{"formula": "Si2Ti3", "sg": "No. 127", "case": "tungsten incorporated on the titanium sublattice (4-fold site), 1/18 substitution", "xc": "HSE06", "DOS near E_F (about ±0.4 eV) [states/eV per atom]": 0.489}
{"formula": "AuBaNiP", "sg": "No. 129", "xc": "r²SCAN+SOC", "calculated energy gap [eV]": 0.00}
{"formula": "FH5Rb2Si", "sg": "No. 107", "case": "(100)-oriented surface, 11.4-Å-thick slab", "xc": "HSEsol", "E_vac − E_CBM [eV]": 1.38}
{"formula": "IrZr", "sg": "No. 63", "case": "(001)-oriented surface, 6.5-Å-thick slab", "xc": "HISS", "DOS near E_F (about ±0.2 eV) [states/eV per atom]": 0.461}
{"formula": "AgAl2CuPtRhTi2", "sg": "No. 82", "xc": "PBEsol", "cell volume per atom [A^3/atom]": 14.5}
{"formula": "OSn2Sr6", "sg": "No. 14", "case": "neutral vacancy on the strontium sublattice (site 3 of 3), supercell size: 36 atoms", "xc": "HSE06", "remark": "doubtful", "M_tot per cell [μB]": 2}
{"formula": "double perovskite GeLa2MgO6", "case": "calcium incorporated on the lanthanum sublattice, 1/8 substitution", "xc": "HSE06", "calculated width of the largest electronic gap close to E_F [eV]": 6.050, "calculated E_LUMO − E_HOMO [eV]": 0.000, "M_tot per cell [μB]": 1, "max. atomic spin moment m_s [μB]": 0.049}
{"formula": "MgAuZn2", "sg": "I4/mmm", "case": "(100) surface, 10.1 Å film", "xc": "HSE06", "calculated energy gap [eV]": 0.00}
{"formula": "Al8PAs7", "sg": "R3", "xc": "CAM-B3LYP", "calculated width of the largest electronic gap close to E_F [eV]": 3.726, "calculated E_LUMO − E_HOMO [eV]": 3.726}
{"formula": "N7Zr8", "sg": "No. 12", "case": "neutral vacancy on the nitrogen sublattice (site 2 of 4), zirconium-rich, 30 atoms/cell", "xc": "HSE06", "remark": "doubtful: it includes the strain energy of another functional's geometry", "E_f [eV]": -0.32}
{"formula": "CrMoN4W2", "sg": "No. 187", "case": "(11-20)-oriented surface, 7.0-Å-thick slab", "xc": "WC", "DOS near E_F (about ±0.2 eV) [states/eV per atom]": 0.571}
{"formula": "CuO4Se", "sg": "No. 15", "case": "tellurium incorporated on the selenium sublattice, 1/6 substitution", "xc": "r2SCAN", "M_tot per cell [μB]": 6, "max. atomic spin moment m_s [μB]": 0.696}
{"formula": "In2Al4N3P3", "sg": "P3m1", "case": "neutral N vacancy (site 2 of 3), 48-atom cell", "xc": "HSE06", "remark": "doubtful", "M_tot per cell [μB]": 1}
{"formula": "NbCo2Sn", "sg": "Pmma", "xc": "PBEsol", "lattice parameter a [Å]": 8.707, "b-axis lattice constant [Å]": 5.826, "lattice constant c [Å]": 4.441}
{"formula": "Au3In4Sn2", "sg": "No. 119", "case": "(100)-oriented surface, 7.0-Å-thick slab", "xc": "HSEsol", "remark": "doubtful", "DOS near E_F (about ±0.2 eV) [states/eV per atom]": 0.424}
{"formula": "CoCu3", "sg": "No. 12", "case": "(010)-oriented surface, 3.7-Å-thick slab", "xc": "r2SCAN", "DOS near E_F (about ±0.2 eV) [states/eV per atom]": 0.482, "spin polarisation near the Fermi level [%]": -29.42, "max. atomic spin moment m_s [μB]": 2.023}
{"formula": "TaV2Co5", "sg": "I4/mmm", "xc": "MACE-MPA-0 (machine-learned potential)", "stiffness matrix element C44 [GPa]": 99.35, "isotropic Poisson ratio (VRH)": 0.333, "longitudinal wave velocity of the polycrystalline aggregate [km s⁻¹]": 5.338, "polycrystalline transverse sound velocity [km s⁻¹]": 2.670, "elastic-constant Debye temperature T_D [K]": 389.7}
{"formula": "FePt2Ti", "sg": "No. 139", "case": "(100)-oriented surface, 5.8-Å-thick slab", "xc": "r2SCAN", "remark": "doubtful", "net spin moment [Bohr magnetons per atom]": 0.51}
{"formula": "Hf2ZrFe9", "sg": "R-3m", "case": "Ti substituting for Zr, 1 in 4", "xc": "r²SCAN+rVV10", "remark": "doubtful", "DOS near E_F (about ±0.4 eV) [states/eV per atom]": 0.503, "spin polarisation near the Fermi level [%]": -19.12, "M_tot per cell [μB]": 71.96, "max. atomic spin moment m_s [μB]": 2.638}
{"formula": "LaLuO2Te", "sg": "I4mm", "xc": "PBEsol", "cell volume per atom [A^3/atom]": 19.6}
{"formula": "Co3IrMo12", "sg": "No. 202", "xc": "PET-OMat-S (machine-learned potential)", "compression modulus [GPa]": 254}
{"formula": "stannite CdCu2S4Sn", "sg": "No. 121", "case": "gallium incorporated on the tin sublattice, 1/4 substitution", "xc": "HSE06", "calculated width of the largest electronic gap close to E_F [eV]": 1.247, "calculated E_LUMO − E_HOMO [eV]": 0.000, "lab value": "undoped CdCu2S4Sn (tetragonal, I-42m): band gap = 1.39 eV"}
{"formula": "Bi4O11V2", "sg": "No. 2", "case": "tungsten incorporated on the vanadium sublattice, 1/4 substitution", "xc": "HISS", "remark": "doubtful: differences from other cells or methods may come from unequal k-meshes, smearings or other settings", "max. atomic spin moment m_s [μB]": 0.757}
{"formula": "Ag2Cu4Ni", "sg": "No. 8", "xc": "MACE-MPA-0 (machine-learned potential)", "compression modulus [GPa]": 122}
{"formula": "CuGe2P3", "sg": "No. 44", "xc": "PBEsol", "frequency of the lowest Γ-point optical mode (negative values denote imaginary frequencies) [cm⁻¹]": 79.13}
{"formula": "BiSb", "sg": "No. 160", "xc": "r²SCAN+D4", "remark": "doubtful: it includes the strain energy of another functional's geometry", "enthalpy of mixing ΔH_mix with respect to pure R-3m bismuth and R-3m antimony [meV atom⁻¹]": -11.45}
{"formula": "AgCuNiSn", "sg": "No. 40", "xc": "r2SCAN", "lattice parameter a [Å]": 4.358, "b-axis lattice constant [Å]": 8.951, "lattice constant c [Å]": 6.174, "ρ_calc [g/cm^3]": 9.620, "mean distance to the closest neighbouring atom [Å]": 2.593, "shortest interatomic contact [Å]": 2.576}
{"formula": "Co2Ag2Cu3", "sg": "C2/m", "case": "(100) surface, 8.5 Å film", "xc": "PBEsol+DMFT", "largest local d moment surviving at long times in the paramagnet [μB]": 1.876, "maximum short-time (τ = 0) d-shell moment [μB]": 1.949}
{"formula": "Cl2Fr4O", "sg": "No. 139", "case": "(100)-oriented surface, 5.8-Å-thick slab", "xc": "HSE06", "calculated energy gap [eV]": 1.81}
{"formula": "V4PS8", "sg": "F-43m", "case": "In substituting for V, 1 in 8", "xc": "BEEF-vdW", "remark": "doubtful", "M_tot per cell [μB]": 1.219}
{"formula": "AuGaSc", "sg": "No. 62", "xc": "PET-MAD-S 1.6 (machine-learned potential)", "compression modulus [GPa]": 99}
{"formula": "AlHSiSr", "sg": "No. 156", "xc": "GW (G₀W₀@r²SCAN)", "calculated energy gap [eV]": 1.28, "lab value": "band gap = 0.63 eV (powder, optical absorption)"}